crystal	symmetry	system	method	remark	result	observed
δ2-MoN	-	-	DFT (PBE)	-	N(E) within ~0.2 eV of EF 0.466 states/eV per atom; Fermi-surface average of vF 6.958 10⁵ m/s	-
Sn4SSe3	Pm	-	DFT-LDA	-	computed Eg (direct) 0.683 eV	Sn4SSe3 (alloy, Pnma): band gap 0.99 eV (77 K)
HfTi2Ni3Sn3	Imm2	+1.6% uniaxial strain along [001]	SevenNet-0+D3(BJ) (machine-learned potential)	-	energy difference ΔE with respect to the unstrained lattice 2.049 meV per atom; axial stress under uniaxial loading (tensile positive) 2.312 GPa	-
Sm2Co15Ga2	R-3m	-	DFT (PBE)	-	lattice parameter a 8.408 angstrom; unit-cell edge length c 12.25 angstrom	-
Rb3K3Ag2O2	P-4m2	-	SevenNet-0 (machine-learned potential)	-	bulk elastic modulus 19 GPa	-
YNbO4	P21	ε_biax = -2% in the (001) plane	TPSS	-	CBM effective mass 1.58 m_0	-
hcp Re	P63/mmc	ε_biax = +0.75% in the (0001) plane	DFT-LDA	doubtful	Fermi-surface average of vF 5.029 10⁵ m/s	-
HfNb2CN2	P3m1	-	r²SCAN+rVV10	doubtful: it includes the strain energy of another functional's geometry	E_f -1.3 eV atom⁻¹	-